With SevenNet-l3i5 (machine-learned potential), we obtain for MgLu3Y2 (space group P4/mmm) a lowest optical phonon at the zone centre (negative if imaginary) of 38.89 cm⁻¹.
Calculations on ordered Ga0.25Al0.75P0.25As0.75 (space group Amm2) with GGA-PBEsol yield a volume of 22.2 Å³/atom.
Calculations on Sc5Y3N8 (space group R-3m) with HSE yield a mean electron effective mass of 0.24 m_e.
With HSE, we obtain for TiNb3CN3 (space group Pm-3m) (remark: doubtful: the k-mesh, or the interpolation on it, may be too coarse) a density of states within about 0.2 eV of the Fermi level of 0.449 states/eV per atom.
Calculations on InAl2P2Sb (space group Imm2) with LDA yield a formation energy of -0.32 eV/atom.
With r²SCAN, we obtain for Sr2AlO3H (space group I4mm) (-1.5% biaxial strain in the (110) plane) a lowest optical phonon at the zone centre (negative if imaginary) of 132.7 cm⁻¹, a mean electronic relative permittivity of 3.557 and a long-wavelength refractive index (mean over directions) of 1.886.
Calculations on ordered Si1.5Ge0.5C3 (space group Cm) (-1.5% biaxial strain in the (100) plane) with r²SCAN yield a calculated smallest direct gap of 1.443 eV.
With GFN1-xTB (tight binding), we obtain for graphite (carbon) (space group P63/mmc) (+2.4% shear strain between [11-20] and [0001]) (remark: doubtful: the differences between the cells may be largely numerical noise or rounding; without LO-TO splitting) a highest zone-center phonon frequency of 1511 cm-1. In experiments on unstrained C (graphite, P63/mmc), the highest zone-centre phonon is 1587 cm⁻¹ (single crystal, E1u mode, infrared-active).
With r²SCAN, we obtain for Zr4HfGa (space group P4/mmm) a volume of 21.7 Å³/atom.
With SevenNet-l3i5 (machine-learned potential), we obtain for LuCoH6 (space group R-3m) an elastic constant C44 of 19.51 GPa, a Poisson's ratio (Hill average) of 0.371, a longitudinal speed of sound in a polycrystal of 4.701 km/s, a transverse speed of sound in a polycrystal of 2.131 km/s and an elastic Debye temperature of 373.2 K.
Calculations on TiTaWRh (space group F-43m) with LDA yield a formation energy of -0.38 eV/atom.
With PET-OMAD-S (machine-learned potential), we obtain for beta-molybdenum disilicide (+5.4% shear strain between [1-100] and [0001]) (remark: without LO-TO splitting) a highest zone-center phonon frequency of 406 cm-1. As measured, unstrained MoSi2 (I4/mmm) has a highest zone-centre phonon of 440 cm⁻¹ (Raman scattering).